rVV10 gives W$_2$TiMoTe$_8$ (tungsten titanium molybdenum telluride) [No. 187] (uniaxial [11$\bar{2}$0] strain of +0.75%) a density of states N(E) averaged over approximately E$_F$ ± 0.4 eV of 0.307 states/eV per atom, a strain energy of 0.382 meV/atom and a tension-positive uniaxial stress of 0.635 GPa. hybrid DFT (HSE06) predicts that ordered InP$_{0.2}$As$_{0.4}$Sb$_{0.4}$ [No. 44] (+1.2% shear deformation between [100] and [001]) has a computed energy gap of 0.30 eV. DFT-PBEsol predicts that K$_4$Ca$_2$Cd$_2$BiSb$_3$ [No. 42] has a conduction-band effective mass of 0.09 m_0. SCAN gives intermetallic TaPd [No. 129] (uniaxial [100] strain of +0.8%) a density of states N(E) averaged over approximately E$_F$ ± 0.2 eV of 0.496 states/eV per atom, an average electron speed at the Fermi level of 4.965 10⁵ m/s, a strain energy of 0.311 meV/atom and a tension-positive uniaxial stress of 0.696 GPa. SevenNet-0 (machine-learned potential) predicts that NaFe$_2$IO$_6$ [No. 146] has a compression modulus of 73 GPa. DFT-PBEsol gives intermetallic LaAuAl$_5$ [No. 123] a density of states N(E) averaged over approximately E$_F$ ± 0.2 eV of 0.328 states/eV per atom, a G$_H$ of 50.31 GPa, an isotropic Young's modulus in the Voigt–Reuss–Hill (VRH) scheme of 125.1 GPa, an elastic tensor component C$_{11}$ of 168.9 GPa, an elastic tensor component C$_{12}$ of 24.33 GPa and an elastic tensor component C$_{13}$ of 45.33 GPa. rSCAN gives BaSi$_2$ (barium silicide) [No. 191] a density of states N(E) averaged over approximately E$_F$ ± 0.2 eV of 0.593 states/eV per atom and an average electron speed at the Fermi level of 5.891 10⁵ m/s. hybrid DFT (HSE06) gives HfZrZnAg [P4mm] a computed energy gap of 0.00 eV. DFT (LDA) predicts that Zn3Al [R-3m] (on the lattice of Au3Al) (remark: doubtful) has a density of states N(E) averaged over approximately E$_F$ ± 0.2 eV of 0.349 states/eV per atom and an average electron speed at the Fermi level of 10.53 10⁵ m/s. DFT (r2SCAN) gives Na$_2$ThAs$_2$ (sodium thorium arsenide) [No. 164] (remark: doubtful) a direction-averaged hole mass m$_h$ (harmonic mean) of 1.000 m_0. DFT-PBEsol gives Bi$_2$O$_2$Te [No. 139] (uniaxial [001] strain of +2%) an atomic volume of 20.1 Å^3/atom. vdW-DF2 predicts that Mg$_2$Al$_2$Te$_4$Se [No. 164] ([1$\bar{1}$00] axis strained by +1%, remaining dimensions unchanged) has a frequency of the lowest Γ-point optical mode (negative values denote imaginary frequencies) of -44.52 cm^-1. hybrid DFT (HSE06) predicts that B2AsN [P-4m2] (at 2 GPa) has a computed energy gap of 0.91 eV. DFT (r2SCAN) gives Be3Zn3S2Se4 [Cm] a frequency of the lowest Γ-point optical mode (negative values denote imaginary frequencies) of 60.40 cm^-1, a direction-averaged optical dielectric constant of 5.723 and a direction-averaged n(0) of 2.392. optB86b-vdW gives PdAu2In [P4/mmm] an atomic volume of 17.5 Å^3/atom. hybrid DFT (HSE06) gives NbMoIr2Al4 [P-4m2] a computed energy gap of 0.00 eV. MACE-MPA-0 (machine-learned potential) gives Pd2AuAgSn [P3m1] an atomic volume of 19.6 Å^3/atom. r2SCAN+rVV10 gives 2H-barium nickel trioxide (+1.5% biaxial (10-10) strain at constant perpendicular cell length) a computed energy gap of 1.63 eV. PET-OMAD-S (machine-learned potential) gives ScYN$_2$ (scandium yttrium nitride) [No. 47] (remark: without LO-TO splitting) a highest-frequency Γ mode without LO–TO splitting of 617 cm^-1. DFT (LDA) predicts that CsKScInCl$_6$ [No. 146] has a formation energy from the elements of -2.00 eV atom⁻¹. DFT (r2SCAN) predicts that Be$_2$C$_3$ (beryllium carbide) [No. 58] (uniaxial [010] strain of +1.2%) has a strain energy of 0.770 meV/atom and a tension-positive uniaxial stress of 2.485 GPa. DFT-PBEsol gives MgSnS$_3$ (magnesium tin sulfide) [No. 62] (remark: doubtful) a conduction-band effective mass of 0.20 m_0. PET-OMAD-S (machine-learned potential) predicts that intermetallic InCu$_2$Sn$_4$ [No. 166] (under biaxial strain of -2% in the (11$\bar{2}$0) plane) has a strain energy of 3.847 meV/atom and a mean in-plane normal stress in the tension-positive convention of -1.329 GPa. r2SCAN+D3(BJ)-ATM predicts that SrTiN2 [I-42d] has a direction-averaged hole mass m$_h$ (harmonic mean) of 1.286 m_0 and a Γ-point frequency of the computational cell's topmost phonon branch of 836.8 cm^-1. DFT-PBEsol gives Cu2GaBiO6 [R3] a compression modulus of 144 GPa. DD-RSH-CAM predicts that SbOF [No. 4] has a computed energy gap of 5.23 eV. DFT (r2SCAN) gives Sr2Mg4Bi3Sb [Amm2] (remark: doubtful) a conduction-band effective mass of 0.30 m_0. PET-MAD-S 1.6 (machine-learned potential) predicts that Ga$_2$SeTe$_2$ [No. 44] (at 8 gigapascals) has an average lattice thermal conductivity at 300 K of 6.779 W/mK and a mean κ$_{lat}$ of the monoisotopic crystal at T = 300 K of 6.973 W/mK. DFT-PBEsol predicts that MgZnS2 [P3m1] (at 4 GPa) has a frequency of the lowest Γ-point optical mode (negative values denote imaginary frequencies) of 63.88 cm^-1, an average lattice thermal conductivity at 300 K of 13.57 W/mK, an in-plane (⊥ c) lattice thermal conductivity at 300 K of 14.82 W/mK, a lattice thermal conductivity in the c direction at 300 K of 11.09 W/mK and a mean κ$_{lat}$ of the monoisotopic crystal at T = 300 K of 14.20 W/mK. In experiments on TaPt2 (Cmcm), the volume is 15.90 Å³/atom (diffraction). PET-MAD-S 1.6 (machine-learned potential) gives TaPt2 [Cmcm] an atomic volume of 16.1 Å^3/atom. Experiment gives unstrained TiS2 (C2/m) a volume of 39.12 Å³/atom (diffraction). PET-MAD-S 1.6+D3(BJ) (machine-learned potential) gives cubic TiS2 [Fd-3m] (-1.5% biaxial strain in the (110) plane) an atomic volume of 18.6 Å^3/atom. OFR2 predicts that BaPbTi$_2$O$_6$ (barium lead titanium oxide) [No. 99] has an atomic volume of 12.5 Å^3/atom.